Computed values

DD-PBE0 predicts that NbSc₂KO₆ in R3, rhombohedral has a strong optical absorption onset E_onset at 10 μm⁻¹ of 5.760 eV, a power reflection coefficient at 589 nm of 11.21 %, an index of refraction at 589 nm of 2.007, an imaginary part of the refractive index at 589 nm of 0.000, an index of refraction at 193 nm of 2.590 and an imaginary part of the refractive index at 193 nm of 0.476.

DD-PBE0 predicts that Zn₂PN₃ in Cmce, orthorhombic has a strong optical absorption onset E_onset at 10 μm⁻¹ of 4.565 eV, a power reflection coefficient at 589 nm of 16.70 %, an index of refraction at 589 nm of 2.382, an imaginary part of the refractive index at 589 nm of 0.000, an index of refraction at 193 nm of 2.813 and an imaginary part of the refractive index at 193 nm of 0.924.

evGW@r2SCAN gives PtGe2O4 in P21/c a strong optical absorption onset E_onset at 10 μm⁻¹ of 3.185 eV, a power reflection coefficient at 589 nm of 19.57 %, an index of refraction at 589 nm of 2.587, an imaginary part of the refractive index at 589 nm of 0.001, an index of refraction at 193 nm of 2.491 and an imaginary part of the refractive index at 193 nm of 1.029.

DD-r2SCANH predicts that TeSe₃O₈ in Pm, monoclinic (+1% uniaxial strain along [010]) has a strong optical absorption onset E_onset at 10 μm⁻¹ of 5.967 eV, a power reflection coefficient at 589 nm of 11.12 %, an index of refraction at 589 nm of 2.001, an imaginary part of the refractive index at 589 nm of 0.000, an index of refraction at 193 nm of 3.097 and an imaginary part of the refractive index at 193 nm of 0.667.

DD-RSH-CAM predicts that RbCsI₂O₆ in Pm, monoclinic (on the lattice of CsKI2O6) has a strong optical absorption onset E_onset at 10 μm⁻¹ of 6.210 eV, a power reflection coefficient at 589 nm of 7.899 %, an index of refraction at 589 nm of 1.782, an imaginary part of the refractive index at 589 nm of 0.000, an index of refraction at 193 nm of 2.337 and an imaginary part of the refractive index at 193 nm of 0.245.

MGGAC predicts that Al₄CO₄ in Cmc2₁, orthorhombic (+6.75% shear strain between [010] and [100]) has a strong optical absorption onset E_onset at 10 μm⁻¹ of 5.904 eV, a power reflection coefficient at 589 nm of 7.534 %, an index of refraction at 589 nm of 1.757, an imaginary part of the refractive index at 589 nm of 0.000, an index of refraction at 193 nm of 2.200 and an imaginary part of the refractive index at 193 nm of 0.259. In the lab, unstrained Al4CO4 (orthorhombic) shows a refractive index of 1.985 (at 589 nm, least principal value).

HSE06 predicts that Ag₂CaS₂ in P3̄m1, trigonal (at 10 GPa) has a strong optical absorption onset E_onset at 10 μm⁻¹ of 3.996 eV, a power reflection coefficient at 589 nm of 20.48 %, an index of refraction at 589 nm of 2.653, an imaginary part of the refractive index at 589 nm of 0.023, an index of refraction at 193 nm of 2.597 and an imaginary part of the refractive index at 193 nm of 1.562.

r2SCAN+rVV10 predicts that Cd2Hg2Se3S in Pm has a strong optical absorption onset E_onset at 10 μm⁻¹ of 1.861 eV, a power reflection coefficient at 589 nm of 25.64 %, an index of refraction at 589 nm of 2.898, an imaginary part of the refractive index at 589 nm of 0.628, an index of refraction at 193 nm of 1.783 and an imaginary part of the refractive index at 193 nm of 1.473.

r2SCAN predicts that ordered Cd₀.₈Zn₀.₂S in I4̄m2, tetragonal (-2.4% biaxial strain in the (001) plane) has a strong optical absorption onset E_onset at 10 μm⁻¹ of 3.219 eV, a power reflection coefficient at 589 nm of 19.65 %, an index of refraction at 589 nm of 2.569, an index of refraction at 193 nm of 2.423 and an imaginary part of the refractive index at 193 nm of 1.723.

MGGAC gives YNaSSe in R3m, rhombohedral (+4.5% shear strain between [0001] and [1-100]) a strong optical absorption onset E_onset at 10 μm⁻¹ of 3.743 eV, a power reflection coefficient at 589 nm of 15.67 %, an index of refraction at 589 nm of 2.310, an imaginary part of the refractive index at 589 nm of 0.000, an index of refraction at 193 nm of 2.628 and an imaginary part of the refractive index at 193 nm of 1.203.

DD-PBE0 gives Zn5SeTe4 in I-4 a strong optical absorption onset E_onset at 10 μm⁻¹ of 2.946 eV, a power reflection coefficient at 589 nm of 26.35 %, an index of refraction at 589 nm of 3.094, an imaginary part of the refractive index at 589 nm of 0.209, an index of refraction at 193 nm of 2.024 and an imaginary part of the refractive index at 193 nm of 2.299.

HSE06 gives SrPbZn2O2S2 in P3m1 a strong optical absorption onset E_onset at 10 μm⁻¹ of 4.020 eV, a power reflection coefficient at 589 nm of 17.06 %, an index of refraction at 589 nm of 2.407, an imaginary part of the refractive index at 589 nm of 0.000, an index of refraction at 193 nm of 2.357 and an imaginary part of the refractive index at 193 nm of 1.487.

r2SCAN+D3(BJ) predicts that SnAl₂MgO₆ in P3̄m1, trigonal (at 3 GPa) has a strong optical absorption onset E_onset at 10 μm⁻¹ of 5.533 eV, a power reflection coefficient at 589 nm of 8.917 %, an index of refraction at 589 nm of 1.844, an imaginary part of the refractive index at 589 nm of 0.099, an index of refraction at 193 nm of 1.997 and an imaginary part of the refractive index at 193 nm of 0.302.

rev-vdW-DF2 gives HgCN₂ in P2₁/c, monoclinic a strong optical absorption onset E_onset at 10 μm⁻¹ of 2.859 eV, a power reflection coefficient at 589 nm of 19.66 %, an index of refraction at 589 nm of 2.593, an imaginary part of the refractive index at 589 nm of 0.032, an index of refraction at 193 nm of 2.114 and an imaginary part of the refractive index at 193 nm of 1.264.

PBEsol predicts that Cd₅Mg₂S₅Se₂ in Cm, monoclinic has a strong optical absorption onset E_onset at 10 μm⁻¹ of 2.800 eV, a power reflection coefficient at 589 nm of 21.09 %, an index of refraction at 589 nm of 2.668, an imaginary part of the refractive index at 589 nm of 0.265, an index of refraction at 193 nm of 2.162 and an imaginary part of the refractive index at 193 nm of 1.597.

HLE17 predicts that B₄BiAsSb₂ in Amm2, orthorhombic (+1.6% biaxial strain in the (001) plane, other dimensions held) has a strong optical absorption onset E_onset at 10 μm⁻¹ of 2.340 eV, a power reflection coefficient at 589 nm of 36.83 %, an index of refraction at 589 nm of 4.074, an imaginary part of the refractive index at 589 nm of 0.227, an index of refraction at 193 nm of 1.623 and an imaginary part of the refractive index at 193 nm of 3.077.

HSE06 gives HgMg₅S₄Se₂ in P3m1, trigonal (-4.5% biaxial strain in the (11-20) plane, other dimensions held) a strong optical absorption onset E_onset at 10 μm⁻¹ of 4.545 eV, a power reflection coefficient at 589 nm of 14.29 %, an index of refraction at 589 nm of 2.215, an imaginary part of the refractive index at 589 nm of 0.000, an index of refraction at 193 nm of 2.857 and an imaginary part of the refractive index at 193 nm of 0.746.

LC-ωPBE gives Ta₂O₅ in Pnma, orthorhombic (on the lattice of V2O5) a strong optical absorption onset E_onset at 10 μm⁻¹ of 10.81 eV, a power reflection coefficient at 589 nm of 7.630 %, an index of refraction at 589 nm of 1.763, an imaginary part of the refractive index at 589 nm of 0.000, an index of refraction at 193 nm of 1.871 and an imaginary part of the refractive index at 193 nm of 0.000. In experiments on unstrained Ta2O5 (phase not stated), the refractive index is 2.28 (at 400 nm).

r2SCAN predicts that Bi₂Ca₅O₂ in P4/mmm, tetragonal has a strong optical absorption onset E_onset at 10 μm⁻¹ of 1.860 eV, a power reflection coefficient at 589 nm of 28.95 %, an index of refraction at 589 nm of 3.186, an imaginary part of the refractive index at 589 nm of 0.644, an index of refraction at 193 nm of 1.332 and an imaginary part of the refractive index at 193 nm of 1.615.

HSE06 predicts that SnCdO₃ in R3̄c, rhombohedral (+1% biaxial strain in the (0001) plane) has a strong optical absorption onset E_onset at 10 μm⁻¹ of 3.782 eV, a power reflection coefficient at 589 nm of 12.16 %, an index of refraction at 589 nm of 2.071, an imaginary part of the refractive index at 589 nm of 0.000, an index of refraction at 193 nm of 2.216 and an imaginary part of the refractive index at 193 nm of 0.464.

sX-LDA predicts that body-centered cubic Ag₃PO₄ (+1.6% uniaxial strain along [001]) has a strong optical absorption onset E_onset at 10 μm⁻¹ of 4.936 eV, a power reflection coefficient at 589 nm of 10.18 %, an index of refraction at 589 nm of 1.937, an imaginary part of the refractive index at 589 nm of 0.022, an index of refraction at 193 nm of 2.319 and an imaginary part of the refractive index at 193 nm of 0.493. Measurements on unstrained Ag3PO4 (P-43n) find a refractive index of 1.975 (powder, at 589 nm, grain immersion in index oils).

HSE06 gives MoCu₂Se₄ in I4̄2m, tetragonal (+1.2% shear strain between [100] and [001]) a strong optical absorption onset E_onset at 10 μm⁻¹ of 2.139 eV, a power reflection coefficient at 589 nm of 36.88 %, an index of refraction at 589 nm of 4.058, an imaginary part of the refractive index at 589 nm of 0.364, an index of refraction at 193 nm of 1.648 and an imaginary part of the refractive index at 193 nm of 1.544.

HSE06 predicts that Yb2FeH6 in Fm-3m has a strong optical absorption onset E_onset at 10 μm⁻¹ of 5.492 eV, a power reflection coefficient at 589 nm of 11.94 %, an index of refraction at 589 nm of 2.056, an imaginary part of the refractive index at 589 nm of 0.000, an index of refraction at 193 nm of 2.790 and an imaginary part of the refractive index at 193 nm of 0.387.

r2SCAN+D3(BJ) predicts that Kr in Fm3̄m, cubic (at 2 GPa) has a strong optical absorption onset E_onset at 10 μm⁻¹ of 9.031 eV, a power reflection coefficient at 589 nm of 4.695 %, an index of refraction at 589 nm of 1.553, an imaginary part of the refractive index at 589 nm of 0.000, an index of refraction at 193 nm of 1.683 and an imaginary part of the refractive index at 193 nm of 0.000. Experiment gives Kr (solid, Fm-3m) at ambient pressure a refractive index of 1.346 (at 546.1 nm, solid at the triple point).

B1WC gives CuAgPb₂S₂F₂ in P4̄m2, tetragonal a strong optical absorption onset E_onset at 10 μm⁻¹ of 2.664 eV, a power reflection coefficient at 589 nm of 24.57 %, an index of refraction at 589 nm of 2.966, an imaginary part of the refractive index at 589 nm of 0.000, an index of refraction at 193 nm of 2.404 and an imaginary part of the refractive index at 193 nm of 1.637.

r2SCAN+D3(BJ) gives Ga₅AlN₅As in P6̄m2, hexagonal a strong optical absorption onset E_onset at 10 μm⁻¹ of 2.494 eV, a power reflection coefficient at 589 nm of 26.17 %, an index of refraction at 589 nm of 3.052, an imaginary part of the refractive index at 589 nm of 0.342, an index of refraction at 193 nm of 2.501 and an imaginary part of the refractive index at 193 nm of 2.109.

HSE06 gives BiScO₄ in Cmmm, orthorhombic (remark: doubtful: two programs disagree under PBEsol) a strong optical absorption onset E_onset at 10 μm⁻¹ of 3.613 eV and an imaginary part of the refractive index at 193 nm of 0.444.

LDA gives HgCdTl₄Se₄ in P2/m, monoclinic a strong optical absorption onset E_onset at 10 μm⁻¹ of 1.304 eV, a power reflection coefficient at 589 nm of 44.01 %, an index of refraction at 589 nm of 4.163, an imaginary part of the refractive index at 589 nm of 1.757, an index of refraction at 193 nm of 0.976 and an imaginary part of the refractive index at 193 nm of 1.773.

PBEsol predicts that BeCd₅SSe₅ in P3m1, trigonal has a strong optical absorption onset E_onset at 10 μm⁻¹ of 2.603 eV, a power reflection coefficient at 589 nm of 23.92 %, an index of refraction at 589 nm of 2.870, an imaginary part of the refractive index at 589 nm of 0.335, an index of refraction at 193 nm of 1.990 and an imaginary part of the refractive index at 193 nm of 2.149.

DD-RSH-CAM predicts that ZnO in P3m1, trigonal (+2.4% uniaxial strain along [11-20]) has a strong optical absorption onset E_onset at 10 μm⁻¹ of 3.413 eV, a power reflection coefficient at 589 nm of 9.779 %, an index of refraction at 589 nm of 1.910, an imaginary part of the refractive index at 589 nm of 0.000, an index of refraction at 193 nm of 1.848 and an imaginary part of the refractive index at 193 nm of 0.331. Measurements on unstrained ZnO (P63mc) find a refractive index of 2.1 (at 450 nm).

HSE12 predicts that NaLi2AcP2 in P-3m1 (+1.6% uniaxial strain along [0001], other dimensions held) has a strong optical absorption onset E_onset at 10 μm⁻¹ of 2.287 eV, a power reflection coefficient at 589 nm of 30.71 %, an index of refraction at 589 nm of 3.481, an imaginary part of the refractive index at 589 nm of 0.131, an index of refraction at 193 nm of 2.155 and an imaginary part of the refractive index at 193 nm of 2.642.

revM06 predicts that NiAs-type BaO in P6₃/mmc, hexagonal (-0.8% biaxial strain in the (11-20) plane) has a strong optical absorption onset E_onset at 10 μm⁻¹ of 6.255 eV, a power reflection coefficient at 589 nm of 9.760 %, an index of refraction at 589 nm of 1.909, an imaginary part of the refractive index at 589 nm of 0.000, an index of refraction at 193 nm of 2.355 and an imaginary part of the refractive index at 193 nm of 0.162. When unstrained BaO (rock-salt, Fm-3m) is measured, the refractive index is 1.98 (at 589 nm).